Ag$_{4}$Ga$_{4}$SSe$_{7}$ (No. 156), 2 GPa
functional: r2SCAN
calculated E$_{gap}$: 0.00 eV

BiSbSeTe$_{2}$ (No. 6), applied [010]–[100] shear of +1.5%
functional: HSE06@PBE
remark: doubtful: the gap is so narrow that the bands may be crossed or inverted
calculated E$_{gap}$: 0.14 eV

Mg-La compound Mg$_{2}$La (No. 63)
functional: PBE
calculated E$_{gap}$: 0.00 eV
observed: Mg2La (C15, Fd-3m): band gap = 0 eV (a metal, no gap)

B2 MnNi
functional: r2SCAN
remark: not the ground state
calculated E$_{gap}$: 0.00 eV
observed: MnNi (L1_0, P4/mmm): band gap = 0 eV (a metal, no gap)

tin copper oxide (Sn$_{5}$CuO$_{6}$) (No. 25)
functional: optB88-vdW
calculated E$_{gap}$: 0.00 eV

RuGe (Pm-3m)
functional: PBE
calculated E$_{gap}$: 0.00 eV
observed: RuGe (B20 cubic, P213): band gap = 0.15 eV (ceramic, electrical resistivity)

W$_{3}$ZrGeSi$_{7}$ (No. 107)
functional: PBE
calculated E$_{gap}$: 0.00 eV

Ba2ZrTiO6 (Fm-3m)
functional: PBEsol
calculated E$_{gap}$: 2.34 eV
observed: Ba2ZrTiO6 (alloy, Pm-3m): band gap = 3.3 eV (diffuse reflectance)

SrH$_{4}$O$_{3}$ (No. 26), under biaxial strain of +0.8% in the (100) plane
functional: HSE06@PBE
calculated E$_{gap}$: 6.24 eV

CuGaSeTe (No. 24), under biaxial strain of +1% in the (001) plane
functional: HSE06+D3(BJ)-ATM
calculated E$_{gap}$: 1.27 eV
observed: CuGaSeTe (I-42d): band gap = 1.5 eV (film, optical transmittance and reflectance)

orthorhombic TiNiSi (No. 62), under biaxial strain of +1% in the (001) plane
functional: LDA
calculated E$_{gap}$: 0.00 eV

copper calcium phosphide (CuCaP) (No. 189)
functional: r2SCAN
remark: doubtful: the gap is so narrow that the bands may be crossed or inverted
calculated E$_{gap}$: 0.04 eV
observed: CuCaP (hexagonal, planar Cu-P sheets, P63/mmc): optical gap = 2.5 eV (film, optical transmission and reflection)